Calculated properties

DFT (PBEsol) predicts that ThIr2Si2 (I4/mmm) has a density of 13.27 g/cm3 and a density of states at the Fermi level of 0.37 per eV per atom.

r²SCAN+U predicts that La2CuTiO6 (P2/m) has a density of 6.60 g/cm3 and an E_compound − E_competing phases of 64 meV per atom.

r²SCAN+U+rVV10 gives MoTcCl7 (P21/c) a density of 3.40 g/cm3.

r2SCAN meta-GGA gives Mn3ReN4 (Cmcm) an E_f of -0.43 eV per atom.

HSE06 hybrid DFT gives HgPt3O6 (Cmmm) a calculated direct gap E_g^dir of 1.15 eV.

DFT (PBE) predicts that Eu3SiO5 (I4/mcm) has a largest atomic magnetic moment of 6.80 Bohr magnetons, a μ_0M_s of 1.92 T, an absolute value of the spin polarization at E_F of 100 % and an energetic preference for ferromagnetism over the lowest-lying alternative ordering of 9 meV per magnetic atom. Measurements on Eu3SiO5 (P4/ncc) find a saturation moment per atom of 2.23 μB (0 K).

DFT (PBE) gives Ba2ReO5 (Cmcm) (spin polarization neglected) a volume per atom of 17.5 Å3/atom. In experiments on Ba2ReO5 (Pnma), the volume is 15.08 Å³/atom (diffraction).

vdW-DF-cx predicts that LiPb2TcO5 (I4mm) has a density of 7.17 g/cm3 and an E_compound − E_competing phases of 79 meV per atom.